Mo-Pt-Co compound MoPtCo6 (P4/mmm, #123) by PET-OMat-S (machine-learned potential) → bulk modulus K 164 GPa
cadmium mercury zinc telluride Cd2HgZn2Te5 (R3m, #160), R3m-ordered, unlike-pair fraction 10% by PET-OMat-S (machine-learned potential) → average volume per atom 33.7 A^3/atom
magnesium aluminum bismuth oxide Mg2AlBiO6 (R3, #146), -0.8% isotropic strain within the (0001) plane by HSE → electron effective mass 0.44 mₑ
gold copper silicide Au3Cu4Si (P4/mmm, #123), at 9 GPa by HLE17 → near-Fermi-level density of states (DOS, window half-width ≈ 0.2 eV) 0.246 states/eV per atom
Al5 As3 B3 Bi5 (R3m, #160) by r²SCAN → density ρ 6.066 g/cm3, nearest-neighbor distance averaged over all atoms 2.425 Å, lattice parameter a 4.090 Å, lattice constant c 81.47 Å, mean distance between the bismuth site and the 4 closest atoms 2.581 Å
molybdenum disilicide (P4/mmm, #123) by HSE → near-Fermi-level density of states (DOS, window half-width ≈ 0.2 eV) 0.237 states/eV per atom, average Fermi velocity 4.644 10⁵ m/s
WV2S4Se2 (P-6m2) by HSE06+D3(BJ) → near-Fermi-level density of states (DOS, window half-width ≈ 0.2 eV) 0.048 states/eV per atom, spin polarization near the Fermi level 19.25 %, largest local magnetic moment (spin contribution) 1.191 Bohr magnetons
Sr4Cr2C (I41/amd) by SevenNet-l3i5 (machine-learned potential) (remark: not the ground state) → lowest optical phonon frequency at Γ (imaginary shown as negative) 34.27 1/cm
HfS (P63/mmc) by SevenNet-0 (machine-learned potential) → average volume per atom 17.0 A^3/atom
Co-Ga compound Co5Ga (Cmmm, #65), ferromagnetic by MS0 → net spin moment 1.22 Bohr magnetons per atom
tin cadmium selenide SnCd3Se4 (Fmmm, #69) by r²SCAN → lattice parameter a 8.175 Å, b lattice parameter 8.185 Å, lattice constant c 11.47 Å, density ρ 6.681 g/cm3, nearest-neighbor distance averaged over all atoms 2.841 Å
Ti-Mn-Fe-Ni compound Ti10Mn8FeNi (I4/mmm, #139) by MACE-MPA-0 (machine-learned potential) → elastic tensor component C44 54.40 GPa, VRH Poisson's ratio 0.314, polycrystalline P-wave velocity 6.306 km s⁻¹, polycrystalline transverse sound velocity 3.284 km s⁻¹, elastic Debye temperature θD 463.0 K
magnesium cadmium zinc telluride MgCd2ZnTe4 (Pmm2, #25) by AM05 → direction-averaged hole mass mh (harmonic mean) 0.251 mₑ
As2 Ga3 In3 N3 P1 (P1, #1), at 1.5 GPa by GGA-PBEsol → calculated energy band gap 0.00 eV
Co2 Fe1 Ga2 Hf1 Ir2 (P-4m2, #115) by GGA-PBEsol → enthalpy of formation -0.45 eV per atom
MoWPt4Si6 (Pm), -2% biaxial strain in the (001) plane by OFR2 → near-Fermi-level density of states (DOS, window half-width ≈ 0.4 eV) 0.217 states/eV per atom
MgZn2InGaO6 (Pm), +1.5% biaxial strain in the (001) plane by GGA-PBEsol → average volume per atom 12.1 A^3/atom
scandium nitride Sc6N (P-31m, #162) by MACE-MPA-0 (machine-learned potential) (remark: without LO-TO splitting) → highest Γ-point phonon frequency 404 1/cm
TiHfCr (Imma) by HSE → near-Fermi-level density of states (DOS, window half-width ≈ 0.2 eV) 0.993 states/eV per atom
V-Au compound VAu (P4/mmm, #123), uniaxially strained by +3% along [001] by GGA-PBEsol → near-Fermi-level density of states (DOS, window half-width ≈ 0.2 eV) 1.146 states/eV per atom, average Fermi velocity 3.575 10⁵ m/s, energy relative to the unstrained structure 5.478 meV atom⁻¹, uniaxial stress σ (positive in tension) 4.652 GPa
vanadium dioxide (C2/m, #12) by HSE → average volume per atom 10.3 A^3/atom [lab value: VO2 (P21/c): volume 9.79 Å³/atom (diffraction)]
Cs1 Na1 Se1 Te1 (P3m1, #156) by sX-LDA → calculated minimum direct energy gap 0.913 eV, direction-averaged hole mass mh (harmonic mean) 1.633 mₑ
In4 P4 S1 Zn1 (R3m, #160) by SevenNet-0 (machine-learned potential) → G_VRH 26.56 GPa, VRH-averaged elastic modulus E 68.63 GPa, elastic tensor component C11 92.28 GPa, elastic tensor component C12 37.60 GPa, elastic tensor component C13 33.96 GPa, elastic tensor component C33 99.11 GPa
titanium niobium chromium nitride Ti2Nb2CrN5 (R-3m, #166), R-3m-ordered, unlike-pair fraction 29% by GGA-PBEsol → net spin moment 0.21 Bohr magnetons per atom
La-Pd-Rh compound La4Pd3Rh (P-1, #2), P1-ordered, unlike-pair fraction 50% by r2SCAN+SOC → near-Fermi-level density of states (DOS, window half-width ≈ 0.4 eV) 0.685 states/eV per atom
MnNiTe2O8 (P-3m1) by HSE12s (remark: doubtful: the run may have ended in a false, metastable or unconverged electronic or spin state) → lowest optical phonon frequency at Γ (imaginary shown as negative) 125.1 1/cm
Ag2CuAsS4 (Fmm2) by HSE → calculated energy band gap 1.10 eV
Pt-Co-Cu compound PtCoCu6 (P4/mmm, #123), +1.6% isotropic strain within the (001) plane by GGA-PBEsol → net spin moment 0.17 Bohr magnetons per atom
magnesium selenide MgSe2 (Pa-3, #205), cell parameters taken from MgTe2 by GGA-PBEsol → calculated energy band gap 1.35 eV
Cd-La-Rh compound Cd2LaRh (Cmcm, #63) by PET-MAD-S 1.6 (machine-learned potential) → enthalpy of formation -0.55 eV per atom
orthorhombic barium disilicide (Pnma, #62), at 2 GPa by GGA-PBEsol → average volume per atom 26.6 A^3/atom [lab value: BaSi2 (Pnma) at ambient pressure: volume 29.03 Å³/atom (diffraction)]
Ba4SiGe3 (Cm) by r²SCAN → density ρ 5.045 g/cm3, nearest-neighbor distance averaged over all atoms 3.010 Å, lattice parameter a 10.16 Å, b lattice parameter 8.549 Å, lattice constant c 6.542 Å, conventional-cell β 112.8 degrees